Computed values

Calculations on Nb₂CAs MAX phase with LDA yield a density of electronic states g(E) within roughly 0.2 eV on either side of the Fermi level of 0.356 states/eV per atom.
Calculations on tin silicide (SnSi₂) (#74) with GGA-PBEsol yield a density of electronic states g(E) within roughly 0.2 eV on either side of the Fermi level of 0.135 states/eV per atom, a G_VRH of 35.28 GPa and a Hill-averaged Young's modulus of 90.72 GPa.
With GGA-PBE, we obtain for tantalum titanium nitride (TaTiN) (#129) ((100) biaxial strain, ε = -0.5%) a density of electronic states g(E) within roughly 0.2 eV on either side of the Fermi level of 0.972 states/eV per atom.
Calculations on Ba2TiNbO6 (P4/mmm) (on the lattice of Sr2TiNbO6) with r²SCAN yield a density of electronic states g(E) within roughly 0.2 eV on either side of the Fermi level of 0.194 states/eV per atom.
With LDA, we obtain for Cd₃SeTe₂ (#21) a density of electronic states g(E) within roughly 0.2 eV on either side of the Fermi level of 0.007 states/eV per atom.
Calculations on Fe2B (I4/mcm) with GGA-PBE yield a density of electronic states g(E) within roughly 0.2 eV on either side of the Fermi level of 0.663 states/eV per atom, a spin polarisation of the electronic states near the Fermi level of -23.82 % and a largest single-site spin moment (m_max) of 2.143 Bohr magnetons. As measured, Fe2B (I4/mcm) has an ordered moment of 1.9 μB (tetragonal CuAl2-type, for Fe).
Calculations on the Pd-Ni-Au-Sn compound PdNiAu₂Sn₄ (#164) with GGA-PBE yield a density of electronic states g(E) within roughly 0.2 eV on either side of the Fermi level of 0.409 states/eV per atom.
With GGA-PBEsol, we obtain for Ge₅Sn (#119) (remark: doubtful) a density of electronic states g(E) within roughly 0.2 eV on either side of the Fermi level of 0.047 states/eV per atom.
Calculations on Hg (#191) (uniaxial strain ∥ [0001]: -0.8%) with GGA-PBE (remark: doubtful) yield a density of electronic states g(E) within roughly 0.2 eV on either side of the Fermi level of 0.146 states/eV per atom.
With r²SCAN, we obtain for CSi₅ (#156) a density of electronic states g(E) within roughly 0.2 eV on either side of the Fermi level of 0.064 states/eV per atom, a G_VRH of 73.29 GPa, a Hill-averaged Young's modulus of 179.6 GPa, an elastic constant C11 of 189.7 GPa, an elastic constant C12 of 55.44 GPa and an elastic constant C13 of 55.09 GPa.
With GGA-PBE, we obtain for tantalum tungsten silicide (TaWSi₄) (#12) a density of electronic states g(E) within roughly 0.2 eV on either side of the Fermi level of 0.239 states/eV per atom.
With LDA, we obtain for ZrAl3-type Pd₃Tl (remark: doubtful) a density of electronic states g(E) within roughly 0.2 eV on either side of the Fermi level of 0.355 states/eV per atom.
With GGA-PBEsol, we obtain for ordered Cr₂Ga₀.₅Al₀.₅C (#187) ((0001) biaxial strain, ε = +0.5%) a density of electronic states g(E) within roughly 0.2 eV on either side of the Fermi level of 0.844 states/eV per atom.
Calculations on ordered W₀.₅Mo₀.₅Si₂ (#12) ((001) biaxial strain, ε = +1%) with GGA-PBE yield a density of electronic states g(E) within roughly 0.2 eV on either side of the Fermi level of 0.090 states/eV per atom.
With rVV10, we obtain for mercury bismuth oxide (HgBiO₂) (#99) (remark: doubtful: it relaxed to a cell whose proportions differ from the given one's by over 8%) a density of electronic states g(E) within roughly 0.2 eV on either side of the Fermi level of 1.046 states/eV per atom and a mean Fermi velocity ⟨vF⟩ of 1.456 10⁵ m/s.
Calculations on the Mg-Ag-Zn compound MgAgZn₂ (#225) with GGA-PBEsol yield a density of electronic states g(E) within roughly 0.2 eV on either side of the Fermi level of 0.240 states/eV per atom and a mean Fermi velocity ⟨vF⟩ of 12.68 10⁵ m/s.
With GGA-PBEsol, we obtain for ordered Sn₀.₁Si₀.₄Ge₀.₅ (#160) a density of electronic states g(E) within roughly 0.2 eV on either side of the Fermi level of 0.074 states/eV per atom.
With GGA-PBE, we obtain for V₃C₂F (#115) ((001) biaxial strain, ε = -1.2%) a density of electronic states g(E) within roughly 0.2 eV on either side of the Fermi level of 0.834 states/eV per atom, a spin polarisation of the electronic states near the Fermi level of 12.92 %, a largest single-site spin moment (m_max) of 0.605 Bohr magnetons, a ΔE vs. the undeformed cell of 3.374 meV per atom and a mean biaxial stress (tension positive) of -3.841 GPa.
With GGA-PBEsol, we obtain for Rh (#225) a density of electronic states g(E) within roughly 0.2 eV on either side of the Fermi level of 1.263 states/eV per atom, a mean Fermi velocity ⟨vF⟩ of 6.238 10⁵ m/s, a G_VRH of 175.4 GPa, a Hill-averaged Young's modulus of 439.7 GPa, an elastic constant C11 of 471.5 GPa and an elastic constant C12 of 209.6 GPa. In the lab, it shows a shear modulus of 150 GPa (298 K), a Young's modulus of 386 GPa (fcc), a C11 of 412.6 GPa (single crystal, 300 K) and a C12 of 194 GPa (fcc, 300 K).
With GGA-PBEsol, we obtain for the Ru-Pt-Ag-Al compound Ru₂PtAgAl (#107) (uniaxial strain ∥ [110]: +4.5%) a density of electronic states g(E) within roughly 0.2 eV on either side of the Fermi level of 1.077 states/eV per atom and a σ (uniaxial, tension positive) of 7.897 GPa.
Calculations on a 2D slab of molybdenum niobium vanadium sulfide (Mo₃Nb₂VS₁₂) (biaxial strain ε∥ = +1.5%) with GGA-PBEsol yield a density of electronic states g(E) within roughly 0.2 eV on either side of the Fermi level of 0.452 states/eV per atom.
With vdW-DF-cx, we obtain for Na2ReMoO6 (R-3) (+2.4% shear strain between [1-100] and [0001]) a density of electronic states g(E) within roughly 0.2 eV on either side of the Fermi level of 0.272 states/eV per atom, a ΔE vs. the undeformed cell of 1.749 meV per atom and a σ_shear of 2.389 GPa.
Calculations on scandium indium gallium selenide (ScInGa₂Se₆) (#164) with LDA (remark: doubtful) yield a density of electronic states g(E) within roughly 0.2 eV on either side of the Fermi level of 0.298 states/eV per atom.
With GGA-PBE, we obtain for ordered Ta₀.₅Nb₀.₅Ni₃ (#25) a density of electronic states g(E) within roughly 0.2 eV on either side of the Fermi level of 0.648 states/eV per atom.